SnSb2Se2Te2 (space group Imm2) / PBEsol / atomic volume: 29.8 Å³ per atom
TaPd2Au (space group R-3m) / PET-MAD-S 1.6 (machine-learned potential) / atomic volume: 16.4 Å³ per atom
Zn5STe4 (space group I-4) / SevenNet-0 (machine-learned potential) / atomic volume: 27.5 Å³ per atom
MgZn5O6 (space group C222), -0.8% biaxial strain in the (010) plane / r2SCAN / atomic volume: 11.8 Å³ per atom
LaPtSbO6 (space group P312) / SevenNet-l3i5 (machine-learned potential) / atomic volume: 14.4 Å³ per atom
MgCd3Zn2S6 (space group P3m1), -3% biaxial strain in the (11-20) plane / PBEsol / atomic volume: 22.0 Å³ per atom
La3Ru2Zn4 (space group C2/m) / optB88-vdW / atomic volume: 22.7 Å³ per atom
NaSrRhF6 (space group P312) / PET-MAD-S 1.6 (machine-learned potential) / atomic volume: 15.1 Å³ per atom
LaCoSi2 (space group Cmcm) / r2SCAN / atomic volume: 17.9 Å³ per atom
tetradymite (Bi2Te2S) (space group R-3m) / SevenNet-l3i5+D3(BJ) (machine-learned potential) / atomic volume: 30.4 Å³ per atom; vs observed: volume = 32.48 Å³/atom (diffraction)
Li3PtPd8 (space group R-3m) / PBEsol / atomic volume: 16.5 Å³ per atom
PbBeZn2Se4 (space group P3m1) / HSE06 / atomic volume: 24.6 Å³ per atom